DFT results

compound & symmetry & system & functional & remark & atomic volume [Å^3/atom] & experimental value \\
\hline
Co$_2$IrNb$_2$Ru$_3$ & Pmm2, #25 & at 5 gigapascals & r2SCAN & - & 13.5 & - \\
Ga2AsBi & I-42d & at 1.5 GPa & HSE06 & - & 26.3 & - \\
C$_4$HfMoNb$_2$ & C2/m, #12 & uniaxial strain ∥ [001]: +1.5% & PET-MAD-S 1.6 (machine-learned potential) & - & 11.3 & - \\
AgCdMgSc$_3$ & I4/mmm, #139 & (110) in-plane biaxial strain of +2% & PBEsol & - & 21.2 & - \\
Sn2O & P42/mnm & - & r²SCAN+SOC & - & 21.7 & - \\
Mg3La2O6 & R3m & - & SevenNet-l3i5 (machine-learned potential) & - & 15.7 & - \\
Ga5Al3PSb7 & Pmm2 & - & PBEsol & - & 27.5 & - \\
Au$_3$Ba$_8$Cu$_3$Zn$_2$ & Fmm2, #42 & Fmm2 configuration, 100% heteroatomic pairs & PBEsol & - & 32.0 & - \\
CTi$_2$ & P$\bar{3}$m1, #164 & - & PBEsol & - & 12.9 & - \\
C$_{14}$H$_{18}$Br$_2$At$_2$N$_2$ & P$\bar{1}$, #2 & - & HSE06 & - & 15.3 & - \\
AuCuFe$_2$O$_4$ & P$\bar{6}$m2, #187 & (0001) in-plane biaxial strain of -2.4% & r2SCAN & - & 11.4 & - \\
In4Ga2Te3Se3 & P3m1 & +2.4% biaxial strain in the (0001) plane & PET-MAD-S 1.6+D3(BJ) (machine-learned potential) & - & 31.5 & - \\
Au$_5$Ni$_4$Pd & Cmmm, #65 & - & HSEsol & doubtful & 14.6 & - \\
CdPb$_2$SnTe$_4$ & R3m, #160 & - & HSE06 & - & 32.2 & - \\
Pd2AgCu3 & Fddd & - & EAM (force field) & - & 13.9 & - \\
ordered In$_{0.25}$Al$_{0.75}$As & I4/mmm, #139 & - & r²SCAN-L & - & 19.7 & - \\
Al4NP2Sb & Amm2 & - & BEEF-vdW & - & 19.9 & - \\
Ag$_4$Co$_3$Cu & P2/m, #10 & (001) in-plane biaxial strain of +1% & PET-OMat-S (machine-learned potential) & - & 14.8 & - \\
AlInS$_2$Se & Cmc2$_1$, #36 & - & rev-vdW-DF2 & - & 23.5 & - \\
Ca$_2$Cd$_4$GaZn$_3$ & P$\bar{4}$m2, #115 & - & r2SCAN & - & 22.1 & - \\
Bi$_2$S$_4$Sr & R3m, #160 & R3m configuration, 20% heteroatomic pairs & r²SCAN+D3(BJ) & - & 26.0 & - \\
LaCu2Ga & R-3m & - & mBEEF & - & 19.3 & - \\
NbTi$_5$ & Amm2, #38 & uniaxial strain ∥ [001]: -3% & SevenNet-0 (machine-learned potential) & doubtful & 17.3 & - \\
O$_6$PbSnTi$_2$ & Fm$\bar{3}$m, #225 & at 8 gigapascals & r2SCAN & - & 11.7 & - \\
AlAsGaSb & P3m1, #156 & - & PET-OMAD-S (machine-learned potential) & - & 25.9 & - \\
LuFeNO & P4/mmm & spins parallel & rev-vdW-DF2 & - & 11.6 & - \\
Ba$_3$O$_5$Pb & P$\bar{4}$3m, #215 & - & HSE06 & - & 21.2 & - \\
Ag3CuS2 & I41/a & +1.6% biaxial strain in the (001) plane & PBEsol & - & 18.4 & unstrained Ag3CuS2 (I41/amd): volume 18.41 Å³/atom (diffraction) \\
InGaAl3Sb5 & R3m & R3m order with 29% unlike pairs & r2SCAN & - & 30.5 & - \\
GaAl2As3 & P3m1 & - & HSE06 & - & 22.8 & - \\
Au$_2$Bi$_2$SbSn & Cm, #8 & at 4 gigapascals & PBEsol & - & 25.6 & - \\
BiS$_3$Sc & R3c, #161 & (0001) in-plane biaxial strain of -1% & r2SCAN & - & 23.8 & - \\